[DFT (PBEsol)] CaMg3Pt2Ga2 (space group #156): incompressibility = 68 GPa
[DFT (r2SCAN)] NbMo4As4 (space group #87): incompressibility = 157 GPa
[r²SCAN+rVV10] Sc4Cr5MoO24 (space group #35): incompressibility = 32 GPa
[r²SCAN+rVV10] CsPd2S3 (space group #166): incompressibility = 36 GPa
[DFT (r2SCAN)] TlUVO6 (space group #14): incompressibility = 40 GPa
[r²SCAN+rVV10] MgZnBe2Te4 (space group #4): incompressibility = 52 GPa
[DFT (r2SCAN)] NaB4C2N3 (space group #15): incompressibility = 104 GPa
[DFT (r2SCAN)] Ba3ZnO (space group #63): incompressibility = 26 GPa
[DFT (r2SCAN)] Os2SnSi3 (space group #20): incompressibility = 180 GPa
[DFT (r2SCAN)] ScInN2 (space group R-3m): incompressibility = 200 GPa
[r²SCAN+U] Ti5IrO12 (space group #109): incompressibility = 240 GPa
[r²SCAN+U] Ca3MoO6 (space group R-3): incompressibility = 117 GPa
[DFT (r2SCAN)] Nd6Ge2RuS14 (space group #143): incompressibility = 68 GPa
[DFT (r2SCAN)] Ti3Hg2C2 (space group #166): incompressibility = 135 GPa
[DFT (PBEsol)] Al23O7 (space group #156): incompressibility = 106 GPa
[DFT (r2SCAN)] Au2CuAl (space group Fm-3m): incompressibility = 154 GPa
[r²SCAN+rVV10] GdAg12Cd5InSn5Te12Se12 (space group #5): incompressibility = 43 GPa
[DFT (r2SCAN)] BeMoO4 (space group P3121): incompressibility = 15 GPa
[r²SCAN+rVV10] K2Sn2O3 (space group #59): incompressibility = 31 GPa
[DFT (r2SCAN)] Hf3Ta3Sn2C4 (space group #164): incompressibility = 190 GPa
[DFT (r2SCAN)] ScZr2VN4 (space group I4/mmm): incompressibility = 243 GPa
[r²SCAN+U] RbMo5O8 (space group #12): incompressibility = 88 GPa
[DFT (r2SCAN)] KMgBi (space group #129): incompressibility = 22 GPa
[r²SCAN+rVV10] LiBeB5As (space group #14): incompressibility = 143 GPa
[r²SCAN+rVV10] Ba3SnSe3S (space group #160): incompressibility = 35 GPa
[DFT (r2SCAN)] Y2Si2O7 (space group #62): incompressibility = 120 GPa [measured: Y2Si2O7 (γ, P21/c): bulk modulus 112 GPa (ceramic)]
[r²SCAN+U] Ca2Fe2O5 (space group #164): incompressibility = 136 GPa
[DFT (r2SCAN)] Ca8Pt (space group #225): incompressibility = 20 GPa
[DFT (r2SCAN)] Ca2Al2SiO7 (space group P212121): incompressibility = 109 GPa [measured: Ca2Al2SiO7 (alloy, P-421m): bulk modulus 106.1 GPa (synchrotron X-ray diffraction)]
[DFT (PBEsol)] alpha-LaB3O6: incompressibility = 126 GPa
[DFT (r2SCAN)] CsRe2O6 (space group #65): incompressibility = 97 GPa
[DFT (r2SCAN)] Ba4Al6O12Te (space group #217): incompressibility = 90 GPa